DFT-PBE run on K2PtF6 [P-3m1] finished: unit-cell edge length a = 5.890 Å, unit-cell parameter c = 4.775 Å, density = 4.483 g/cm³, mean nearest-neighbour distance = 2.181 Å, smallest interatomic separation = 1.964 Å; vs experimental value: a = 5.778, c = 4.635 Å (298 K, powder X-ray diffraction)
DFT-PBEsol run on bcc Fe [#229] finished: net spin moment = 2.18 μB per atom; vs experimental value: saturation moment per atom 2.216 μB (α, bcc)
rev-vdW-DF2 run on Bi₂S₃ [#166], freestanding sheet, 2L finished: calculated E_gap = 0.73 eV; vs experimental value: bulk Bi2S3 (orthorhombic, Pnma): band gap 1.3 eV
DFT-PBEsol run on CuPt-ordered Ga2AsSb [R3m] finished: cell volume per atom = 25.6 Å3/atom
DFT-PBEsol run on Al₅W₃ [#47], Cd_Al defect (site 3 of 4), dopant: Cd, 5% finished: electronic DOS in a window of about ±0.4 eV centered on the Fermi energy = 0.558 states/eV per atom
DFT-PBE run on FeNi [#166] finished: electronic DOS in a window of about ±0.2 eV centered on the Fermi energy = 0.877 states/eV per atom, Fermi velocity averaged over the Fermi surface = 3.540 10⁵ m/s, spin polarisation of the electronic states near the Fermi level = -52.83 %, largest local spin magnetic moment μ_spin = 2.467 Bohr magnetons; vs experimental value: Fe0.5Ni0.5 (alloy, Fm-3m): ordered moment 2.6 μB (for Fe, neutron diffraction and magnetometry)
HSE06@PBE run on AlGaO₃ [#155] finished: calculated widest band gap in the vicinity of the Fermi level = 5.470 eV, calculated HOMO-LUMO gap = 5.470 eV; vs experimental value: AlGaO3 (alloy, R-3c): band gap 6.45 eV (film, XPS energy-loss onset)
TPSS run on WHf2VO8 [C222] finished: electronic DOS in a window of about ±0.4 eV centered on the Fermi energy = 0.433 states/eV per atom, spin polarisation of the electronic states near the Fermi level = 80.34 %, largest local spin magnetic moment μ_spin = 2.012 Bohr magnetons
DFT (LDA) run on Sc₂YLaO₆ [#8] finished: calculated direct band gap = 3.349 eV
DFT-PBEsol run on Al₂NP [#156] finished: elastic constant C44 = 48.74 GPa
PBE+D3(BJ) run on InGa2Al3N6 [P3m1], neutral In interstitial, 36-atom cell (remark: doubtful: the moment doesn't fit the electron count, so bands are partly filled on this k-mesh) finished: calculated widest band gap in the vicinity of the Fermi level = 0.735 eV, calculated HOMO-LUMO gap = 0.000 eV
DFT-PBE run on Ga₃As₂Sb [#119], Zn_Ga defect (next to 4 As), substitution level 1/15 finished: unit-cell edge length a = 4.175 Å, unit-cell parameter c = 17.72 Å, mean dopant–neighbour distance over the 4 closest atoms = 2.494 Å, lattice volume change on a per-atom basis = -0.994 %
DFT (LDA) run on MoTaSe₃Te [#156], neutral Mo_Se defect (site 2 of 3), supercell size: 24 atoms finished: electronic DOS in a window of about ±0.4 eV centered on the Fermi energy = 0.316 states/eV per atom
DFT-PBEsol run on (112̄0)-oriented Ga₂PSb surface [#156], 8.1 Å thick film finished: electron affinity (EA) = 3.95 eV
SevenNet-0 (machine-learned potential) run on YAgO2 [P63/mmc], Hg substituting for Ag, under +1.2% of biaxial strain in the (0001) plane (on the ordered crystal's own axes), 1 in 8 finished: ΔE_sub = 0.00 eV
GFN1-xTB (tight binding) run on Al₂PAs [#160] finished: cell volume per atom = 21.4 Å3/atom
DFT-PBE run on (112̄0)-oriented Sn₂Pb₃S₂Se₃ surface [#166], 8.6 Å thick film finished: mean nearest-neighbour distance = 2.763 Å, film thickness measured between the outermost atomic centers = 6.623 Å, smallest interatomic separation = 2.648 Å
DFT-PBE run on (010)-oriented M-type TaLuO₄ surface [#15], 5.4 Å thick film finished: calculated E_gap = 3.97 eV
r²SCAN+D3(BJ) run on ZrHfS₄ [#12], freestanding sheet, 1L nanosheet finished: cleaving energy = 0.33 J/m^2
AM05 run on AlYScN₃ [#156] finished: calculated HOMO-LUMO gap = 0.170 eV
PBEsol+D3 run on (001)-oriented PbCl2-type BaCl₂ surface, 14.0 Å thick film finished: electron affinity (EA) = 1.63 eV
PET-OMat-S (machine-learned potential) run on Si3Ge2Sn [P3m1] finished: G_VRH = 42.82 GPa, Hill-averaged Young's modulus = 104.7 GPa, elastic constant C11 = 123.7 GPa, elastic constant C12 = 33.05 GPa, elastic constant C13 = 28.93 GPa, elastic constant C33 = 136.4 GPa
DFT-PBEsol run on Ga3NO3 [P63/m] finished: enthalpy of formation = -1.48 eV/atom
DFT-PBEsol run on BiSbSeTe₂, neutral Te_Bi defect in a sheet, supercell size: 20 atoms finished: calculated HOMO-LUMO gap = 0.000 eV, calculated widest band gap in the vicinity of the Fermi level = 0.203 eV
HSEsol run on BAs, Al_B defect in a sheet, substitution level 1/16 (remark: doubtful: the step to a band edge, which was taken from another method's bands, may not hold here) finished: calculated widest band gap in the vicinity of the Fermi level = 1.769 eV, calculated HOMO-LUMO gap = 1.769 eV
DFT-PBEsol run on (110)-oriented chalcopyrite GaAgS₂ surface, 8.2 Å thick film finished: electron affinity (EA) = 4.43 eV
DFT-PBEsol run on GeWTe₃, freestanding sheet (remark: doubtful: the gap is so narrow that the bands may be crossed or inverted) finished: calculated E_gap = 0.10 eV
MACE-MPA-0 (machine-learned potential) run on ZnSc₂SiO₆ [#14], neutral V_Si defect, relative to the pure elements, supercell of 40 atoms finished: defect formation energy = 12.23 eV
DFT-r2SCAN run on BiBa₂SbO₄Cl₂ [#38], neutral V_Ba defect (site 1 of 2), supercell size: 30 atoms finished: average outward displacement of the defect's nearest neighbors = 0.165 Å, largest displacement of a host atom = 0.858 Å
PBE+D3 run on In4GaP2As3 [Imm2], (100) surface, 8.5 Å film finished: calculated E_gap = 0.90 eV
DFT-PBEsol run on Ge5Si [Cm], neutral Si-on-Ge antisite (site 3 of 5), under +1.5% of biaxial strain in the (11-20) plane ({110} on the underlying cubic axes), 24-atom cell, Ge-rich finished: defect formation energy = -0.11 eV
r²SCAN+rVV10 run on 2H-MoS₂, (0001) biaxial strain, ε∥ = +0.75% finished: calculated widest band gap in the vicinity of the Fermi level = 1.014 eV, calculated HOMO-LUMO gap = 1.014 eV